Calculated properties

crystal & space group & system & method & remark & result & measured \\
\hline
PbSnS2 & - & sheet, +1.5% biaxial strain in its plane & RPBE & doubtful & E_vac − E_CBM 3.36 eV & - \\
intermetallic FePtPdNi & R3m & - & EAM (force field) & - & single-crystal elastic constant C44 50.85 GPa; polycrystalline Poisson's ratio ν (Hill average) 0.357; polycrystalline longitudinal sound velocity 4.365 km s⁻¹; polycrystalline transverse sound velocity 2.058 km s⁻¹; elastic Debye temperature θD 292.6 K & - \\
rock-salt AgCl & Fm-3m & +1.5% shear strain between [001] and [110] & DFT (PBE) & - & avg. NN distance rNN 2.808 Å; minimum first-shell coordination distance d_min of Cl 2.808 Å; longest Cl bond length in the first coordination shell 2.808 Å & - \\
vacancy-ordered double perovskite rubidium hexachlorohafnate & - & - & PET-OMat-S+D3(BJ) (machine-learned potential) & - & lowest Γ-point phonon frequency excluding acoustic modes (imaginary reported as negative) 22.40 cm^-1 & - \\
zirconium(I) chloride & - & two-dimensional structure, biaxial strain ε∥ = +0.8% & DFT-LDA & - & strain energy 1.358 meV atom⁻¹; mean normal membrane stress (tension positive) 1.079 N/m & - \\
Pb2FeNbO6 (lead iron niobium oxide) & Fm-3m & opposite spins on successive (001) layers & DFT (PBE) & - & net magnetic moment μ 0.00 μB/atom & - \\
intermetallic CePdGa6 & P4/mmm & -1% equibiaxial strain in (100) & SevenNet-0 (machine-learned potential) & - & mean atomic volume 19.0 Å³ per atom & - \\
intermetallic Nb2TaRe & P2/m & - & BLYP & - & electronic DOS in a window of about ±0.2 eV centered on the Fermi energy 0.647 states/eV per atom; average vF 6.034 10⁵ m/s & - \\
Ge3SiO8 & Cmmm & - & DFT (PBE) & - & unit cell dimension a 6.237 Å; lattice parameter b 6.263 Å; unit-cell edge length c 5.713 Å; mass per unit volume 5.565 g/cm3; avg. NN distance rNN 1.847 Å; minimum first-shell coordination distance d_min of O 1.799 Å & - \\
Zr2Ni3Si (zirconium nickel silicide) & P63/mmc & - & DFT (PBE) & - & formation energy -0.64 eV/atom & - \\
CuSnPbBr6 (copper tin lead bromide) & P312 & pressurized to 8 GPa & DFT (PBEsol) & - & unit cell dimension a 6.528 Å; unit-cell edge length c 6.054 Å; mass per unit volume 6.457 g/cm3; avg. NN distance rNN 2.537 Å; average Cu-site bond length (6 nearest neighbors) 2.460 Å & - \\
intermetallic IrCuAl4 & P4/mmm & - & DFT (PBEsol) & - & electronic DOS in a window of about ±0.2 eV centered on the Fermi energy 0.418 states/eV per atom & - \\
intermetallic Au3Cu3Sn2 & Amm2 & - & DFT (PBEsol) & - & electronic DOS in a window of about ±0.2 eV centered on the Fermi energy 0.271 states/eV per atom & - \\
YVO3 (yttrium vanadium oxide) & Pm-3m & - & DFT (PBE) & not the ground state & electronic DOS in a window of about ±0.2 eV centered on the Fermi energy 0.653 states/eV per atom; spin polarization near EF 45.23 %; largest local magnetic moment (spin contribution) 0.756 Bohr magnetons; arithmetic mean of the Voigt and Reuss shear moduli 49.92 GPa; VRH Young's modulus 133.5 GPa; single-crystal elastic constant C11 221.4 GPa & YVO3 (low-temperature perovskite phase (below 75 K), Pnma): ordered moment 1.72 μB (single crystal, for V, neutron diffraction magnetic refinement) \\
MoAlB MAB phase & - & pressurized to 15 GPa & SevenNet-l3i5 (machine-learned potential) & - & mean atomic volume 11.0 Å³ per atom & MoAlB (Cmcm) at ambient pressure: volume 11.61 Å³/atom (diffraction) \\
cubic aluminium nitride & F-43m & - & PET-OMAD-S+D3(BJ) (machine-learned potential) & - & mean atomic volume 10.3 Å³ per atom & AlN (P63mc): volume 10.43 Å³/atom (diffraction) \\
diantimony trioxide & P-3m1 & - & DFT (PBE) & - & orientationally averaged effective hole mass (harmonic average) 0.869 mₑ & - \\
tungsten disulphide & - & two-dimensional structure & WC & without LO-TO splitting & ω_max(Γ) 436 cm^-1 & - \\
intermetallic CuInSn & Cm & - & SevenNet-l3i5 (machine-learned potential) & doubtful & lowest Γ-point phonon frequency excluding acoustic modes (imaginary reported as negative) 51.88 cm^-1 & - \\
BaSrRuO4 (barium strontium ruthenium oxide) & I4mm & - & DFT (PBEsol) & - & unit cell dimension a 3.885 Å; unit-cell edge length c 13.07 Å; mass per unit volume 6.564 g/cm3; avg. NN distance rNN 2.154 Å; minimum first-shell coordination distance d_min of Sr 2.563 Å; longest Sr bond length in the first coordination shell 2.752 Å & - \\
GaSc3O6 (gallium scandium oxide) & R-3 & pressurized to 6 GPa & DFT (PBE) & without LO-TO splitting & ω_max(Γ) 663 cm^-1 & - \\
Fe2CoNi & P4/mmm & -1.5% uniaxial strain along [100] & DFT (PBE) & doubtful: it includes the strain energy of another functional's geometry & strain energy 4.808 meV atom⁻¹ & - \\
Mg4As2S & P4/mmm & - & MACE-MPA-0 (machine-learned potential) & - & mean atomic volume 22.2 Å³ per atom & - \\
Zn2InAlO5 (zinc indium aluminum oxide) & P63/mmc & - & HSE06@PBE & - & theoretical band gap Eg 3.47 eV & - \\
LiBiSe3 (lithium bismuth selenide) & R-3c & - & r²SCAN+D4 & doubtful: it includes the strain energy of another functional's geometry & formation energy -0.28 eV/atom & - \\
BaPtSi3 & I4mm & -1% uniaxial strain along [001] & PET-MAD-S 1.6 (machine-learned potential) & - & lowest Γ-point phonon frequency excluding acoustic modes (imaginary reported as negative) 115.7 cm^-1 & - \\
TaTi3Si4 (tantalum titanium silicide) & Pm & - & PET-OMAD-S (machine-learned potential) & - & bulk modulus 157 GPa & - \\
beryllium sulphate & F-43m & - & DFT-LDA & - & formation energy -2.02 eV/atom & BeSO4 (α, I-4): formation enthalpy -288.05 kcal/mol (298 K) \\
SrCaTi2O6 (strontium calcium titanium oxide) & Cmmm & +1% equibiaxial strain in (001) & DFT (r2SCAN) & - & strain energy 2.345 meV atom⁻¹; mean in-plane stress σ∥ (positive = tensile) 3.186 GPa & - \\
B2 cobalt monoaluminide & - & [111] axis strained uniaxially by +2% & MACE-MPA-0 (machine-learned potential) & without LO-TO splitting & ω_max(Γ) 291 cm^-1 & - \\
Ti2RuSeS2 & C2 & - & DFT (r2SCAN) & doubtful: it includes the strain energy of another functional's geometry & formation energy -0.96 eV/atom & - \\
NaRb3H4 (sodium rubidium hydride) & C2 & - & PET-MAD-S 1.6 (machine-learned potential) & - & polycrystalline transverse sound velocity 1.965 km s⁻¹; elastic Debye temperature θD 226.4 K & - \\